RbFeCl₃ in P6₃/mmc
functional: r²SCAN
a: 7.114 Å
c lattice constant: 5.883 Å
calculated density: 3.190 g cm⁻³
⟨dNN⟩: 2.692 Å
d_min(Cl–first shell): 2.475 Å
longest Cl–X distance (X = first-shell neighbor): 2.475 Å
experiment: a = 6.99, c = 5.95 Å (4.2 K, neutron powder diffraction)

InGaN₂ in P3m1, -3% biaxial strain in the (11-20) plane
functional: GGA-PBE
calculated bandgap energy: 0.29 eV
experiment: In0.5Ga0.5N (alloy, wurtzite, P63mc): band gap 1.75 eV (film, 295 K, optical absorption)

CaZrCd₄Sb₄ in P2/m, -1% biaxial strain in the (001) plane
functional: GGA-PBE
remark: doubtful
density of states within about 0.2 eV of the Fermi energy: 0.347 states/eV per atom

Na₂VWO₆ in Pnn2
functional: PBE+U
E_form: -2.30 eV atom⁻¹

GaAl in Cm
functional: WC
calculated bandgap energy: 0.00 eV

In₃GaAl₂N₆ in Cm, -3% uniaxial strain along [100], other dimensions held
functional: GGA-PBEsol
⟨dNN⟩: 1.942 Å
d_min(N–first shell): 1.856 Å
longest N–X distance (X = first-shell neighbor): 2.159 Å

Cd2HgSeTe2 in I-4m2
functional: PET-OMAD-S (machine-learned potential)
remark: without LO-TO splitting
highest optical phonon frequency at Γ: 164 cm⁻¹

Ta₂TiC₃ in Immm
functional: LAK
remark: doubtful: it includes the strain energy of another functional's geometry
E_form: -0.82 eV atom⁻¹

Pb₄TeSe₃ in Pm3̄m, -2.4% uniaxial strain along [111]
functional: PET-MAD-S 1.6 (machine-learned potential)
strain energy Es: 1.769 meV atom⁻¹
uniaxial tensile stress (negative in compression): -0.730 GPa

TiTaPt2Si4 in P2/m
functional: PET-OMat-S (machine-learned potential)
volume: 15.3 A^3/atom

RuAsP in Pmn21, -0.75% uniaxial strain along [001]
functional: GW (G0W0@PBE)
calculated bandgap energy: 0.85 eV
experiment: unstrained RuAsP (phase not stated): optical gap 0.8 eV (298 K, approximate, sintered powder, diffuse reflectance)

InGa₃P₂As₂ in Pmm2, -0.5% biaxial strain in the (001) plane
functional: GGA-PBEsol
longest As–X distance (X = first-shell neighbor): 2.585 Å
strain perpendicular to the (001) plane: 0.475 %